Simulation summary

At the r2SCAN+U+rVV10 level, trigonal KMnVCl6 (potassium manganese vanadium chloride) (P312) shows a μ_0M of 0.34 T.

According to r2SCAN+U, trigonal TaVMoO6 (tantalum vanadium molybdenum oxide) (P-31c) has a μ_0M of 0.47 T and a spin polarisation at the Fermi level of 100 %.

At the r2SCAN+U level, monoclinic K2CrPu3O12 (potassium chromium plutonium oxide) (Cm) shows a μ_0M of 0.30 T.

At the r2SCAN+rVV10 level, cubic Cs2NbBr6 (cesium niobium bromide) (Fm-3m) shows a μ_0M of 0.038 T.

According to r2SCAN+U, monoclinic lithium vanadium diphosphate (P2_1) has a μ_0M of 0.18 T.

At the r2SCAN+U level, triclinic Li2CaNpBr8 (lithium calcium neptunium bromide) (P-1) shows a μ_0M of 0.090 T.

At the r2SCAN+rVV10 level, rhombohedral HINpTe (R3m) shows a μ_0M of 0.33 T and a spin polarisation at the Fermi level of 96 %.

At the r²SCAN level, orthorhombic Ni5RhGa2 intermetallic (Pbam) shows a μ_0M of 0.31 T and a spin polarisation at the Fermi level of -51 %.

At the r2SCAN+rVV10 level, Cr5Te8 (P-3m1) shows a μ_0M of 0.51 T and a spin polarisation at the Fermi level of 56 %. Experimentally, CrTe1.6 (alloy, C2/m) has a saturation moment per atom of 0.9231 μB (saturation magnetization).

At the r²SCAN level, tetragonal Ti4NbGa3 intermetallic (I4/mcm) shows a μ_0M of 0.24 T and a spin polarisation at the Fermi level of 1 %.

At the r²SCAN level, monoclinic Li2HgZnF8 (lithium mercury zinc fluoride) (C2/m) shows a μ_0M of 0.11 T and a spin polarisation at the Fermi level of 1 %.

According to r²SCAN, Sc5Co2Te (I4/mcm) has a μ_0M of 0.077 T and a spin polarisation at the Fermi level of -5 %.

According to r²SCAN, tetragonal MnFePt2 intermetallic (P4/mmm) has a μ_0M of 0.75 T and a spin polarisation at the Fermi level of -60 %.

According to r²SCAN, monoclinic AgCe2NP2 (C2/m) has a μ_0M of 0.025 T and a spin polarisation at the Fermi level of 37 %.

According to r²SCAN, Y2CoRh (P4/mmm) has a μ_0M of 0.052 T and a spin polarisation at the Fermi level of 9 %.

According to r²SCAN, Zr11Fe4Zn9 (Cmmm) has a μ_0M of 0.13 T and a spin polarisation at the Fermi level of 15 %.

At the r²SCAN level, tetragonal Fe4NiPd15 intermetallic (P4/mmm) shows a μ_0M of 0.80 T and a spin polarisation at the Fermi level of -57 %.

At the r²SCAN level, monoclinic La8IrPt2 intermetallic (C2/m) shows a μ_0M of 0.033 T and a spin polarisation at the Fermi level of 9 %.

According to r²SCAN, orthorhombic Ca6GaGe2 (calcium gallium germanide) (Immm) has a μ_0M of 0.068 T and a spin polarisation at the Fermi level of 75 %.

According to r2SCAN+rVV10, orthorhombic BiNSbSr4 (Cmcm) has a μ_0M of 0.011 T and a spin polarisation at the Fermi level of -18 %.

According to r²SCAN, orthorhombic Ag2O4P (Fddd) has a μ_0M of 0.13 T and a spin polarisation at the Fermi level of -82 %.

At the r²SCAN level, cubic Sc3ZnC (scandium zinc carbide) (Pm-3m) shows a μ_0M of 0.11 T and a spin polarisation at the Fermi level of -52 %.

According to r²SCAN, monoclinic Ag3PdF6 (silver palladium fluoride) (P2_1/c) has a μ_0M of 0.081 T.

At the r2SCAN+rVV10 level, YPu2I6 (C2/m) shows a μ_0M of 0.43 T and a spin polarisation at the Fermi level of 87 %.